Calculated properties

Within HSEsol, Mg₂SiSe₄ in No. 31 is found to have an energy of formation of -1.01 eV per atom.
Within DFT (PBE), Au₃Ba in No. 221 is found to have an energy of formation of -0.28 eV per atom.
V₂Ta₃B₂ in No. 65 was studied in r2SCAN meta-GGA, where its energy of formation equals -0.51 eV per atom.
florenskyite (FeTiP) (spin polarisation off) was studied in r2SCAN meta-GGA, where its energy of formation equals -0.96 eV per atom.
Within r2SCAN meta-GGA, MoTlF₄ in No. 5 is found to have an energy of formation of -2.36 eV per atom.
AuCsO₂ in No. 63 was studied in HSE06+D3, where its energy of formation equals -0.72 eV per atom.
Within r2SCAN meta-GGA, ordered Cd₀.₈Zn₀.₂ in No. 164 is found to have an energy of formation of 0.06 eV per atom.
Within r2SCAN meta-GGA, NiP₂ in No. 14 is found to have an energy of formation of -0.43 eV per atom. Measurements on NiP2 (C2/c) find a formation enthalpy of -129 kJ/mol (powder, thermochemical tables).